* EuGe2-type BaSi2, uniaxially strained by +2.4% along [0001]: r²SCAN lowest optical phonon at the zone centre (negative if imaginary) 131.9 cm⁻¹
* AuAgO2 (Pmmm), cell parameters taken from AgCuO2: GGA-PBEsol computed band gap 0.00 eV
* In2Mg6La (P4/mmm): PET-OMat-S (machine-learned potential) (remark: without LO-TO splitting) highest zone-center phonon 240 cm-1
* PdCoNbSi2 (I-4m2): PET-OMat-S (machine-learned potential) volume 14.1 Å³/atom
* TlRbGeCl5Br (Imm2): r²SCAN lowest optical phonon at the zone centre (negative if imaginary) 25.10 cm⁻¹, mean electronic relative permittivity 3.357, long-wavelength refractive index (mean over directions) 1.832
* ZrMg2SO3 (Cm): r²SCAN density 3.495 g/cm³, mean distance to the nearest neighbour 2.048 Å, lattice constant a 11.97 Å, lattice constant b 3.387 Å, lattice constant c 5.217 Å, β of the conventional cell 98.92 °
* B5N4P (I-4): GGA-PBEsol lowest optical phonon at the zone centre (negative if imaginary) 496.1 cm⁻¹, mean electronic relative permittivity 5.835, mean lattice thermal conductivity at 300 K 207.3 W/(m K), lattice thermal conductivity across the c axis at 300 K 203.8 W/(m K), lattice thermal conductivity along the c axis at 300 K 214.2 W/(m K), mean lattice thermal conductivity at 300 K with a single isotope of each element 238.3 W/(m K)
* NbRu2Al (Fm-3m), +1% uniaxial strain along [111]: AM05 computed band gap 0.00 eV
* W3NbS8 (R-3m): PBEsol+DMFT largest lasting moment of a d shell in the paramagnet 0.096 μB, largest instantaneous moment of a d shell 1.676 μB, mass enhancement of the quasiparticles 1.011
* Al4GaN2As3 (R3m): r²SCAN+SOC volume 17.5 Å³/atom
* TiAu2 (I4/mmm), +2.4% uniaxial strain along [100]: GGA-PBEsol volume 16.4 Å³/atom [experiment: unstrained TiAu2 (I4/mmm): volume 16.74 Å³/atom (diffraction)]
* Al3Ga4Sb4As3 (R3m): MACE-MPA-0 (machine-learned potential) elastic constant C44 23.24 GPa, Poisson's ratio (Hill average) 0.294, Vickers hardness (empirical estimate) 3.976 GPa, longitudinal speed of sound in a polycrystal 4.378 km/s, transverse speed of sound in a polycrystal 2.364 km/s, elastic Debye temperature 261.9 K
* Ga2CdSe3Te (P1): DFT-LDA electron effective mass 0.12 m_e
* Hf2PbSrS6 (Imm2): GGA-PBEsol formation energy -1.48 eV/atom
* HfZn6O8 (Fm-3m): optPBE-vdW (remark: without LO-TO splitting) highest zone-center phonon 622 cm-1
* B2 FeCo (Pm-3m), +2.4% biaxial (110) strain at constant perpendicular cell length: r²SCAN magnetic moment 2.43 μB/atom [experiment: unstrained FeCo (ordered CsCl type, Pm-3m): saturation moment per atom 2.5 μB (298 K, atomically ordered, approximate value)]